{"formula": "bismuth(III) sulfide", "sg": "R-3m", "case": "+1.5% biaxial strain in the (0001) plane, other dimensions held", "observed": "Bi2S3 (Pnma): smallest direct gap 1.7 eV (electrodeposited film)", "xc": "r²SCAN+D3(BJ)", "calculated minimum direct band gap [eV]": 1.003}
{"formula": "ordered GeS0.5Se0.5", "sg": "Pmn21", "case": "+2.4% biaxial strain in the (010) plane, other dimensions held", "observed": "unstrained GeS0.5Se0.5 (alloy, Pnma): smallest direct gap 1.38 eV (polarised absorption and photoreflectance)", "xc": "HSE06@PBE", "calculated minimum direct band gap [eV]": 1.741}
{"formula": "ordered SrHf0.5Zr0.5O3", "sg": "Pmm2", "xc": "PBE0@PBE", "calculated minimum direct band gap [eV]": 6.450}
{"formula": "ordered ZnIn0.5Al1.5O4", "sg": "R-3m", "xc": "HSE06 hybrid DFT", "calculated minimum direct band gap [eV]": 4.716}
{"formula": "AlInScN3", "sg": "P3m1", "case": "+0.5% biaxial strain in the (0001) plane", "xc": "r²SCANh", "calculated minimum direct band gap [eV]": 3.508}
{"formula": "Ga2ScYO6", "sg": "P-3m1", "xc": "DFT-LDA", "calculated minimum direct band gap [eV]": 2.865}
{"formula": "monoclinic indium monoselenide", "observed": "InSe (hexagonal layered): smallest direct gap 1.4 eV", "xc": "WC", "calculated minimum direct band gap [eV]": 0.921}
{"formula": "Ca2FeH6", "sg": "Fm-3m", "case": "on the lattice of Ca2OsH6", "xc": "GGA-PBE", "calculated minimum direct band gap [eV]": 1.355}
{"formula": "ordered Pb2ZnSe0.5Te2.5", "sg": "Pm", "xc": "GGA-PBE", "calculated minimum direct band gap [eV]": 0.933}
{"formula": "calcium sulphide", "sg": "P63/mmc", "observed": "CaS (phase not stated): smallest direct gap 5.34 eV (2 K, at X)", "xc": "GGA-PBE", "calculated minimum direct band gap [eV]": 3.105}
{"formula": "cubic SrTiO3", "sg": "Pm-3m", "case": "at 6 GPa", "observed": "SrTiO3 (cubic perovskite, Pm-3m) at ambient pressure: smallest direct gap 3.77 eV (single crystal, 300 K, spectroscopic ellipsometry)", "xc": "GGA-PBE", "calculated minimum direct band gap [eV]": 2.244}
{"formula": "rocksalt aluminum nitride", "observed": "AlN (F-43m): smallest direct gap 5.93 eV (film, spectroscopic ellipsometry)", "xc": "HSE03", "calculated minimum direct band gap [eV]": 6.818}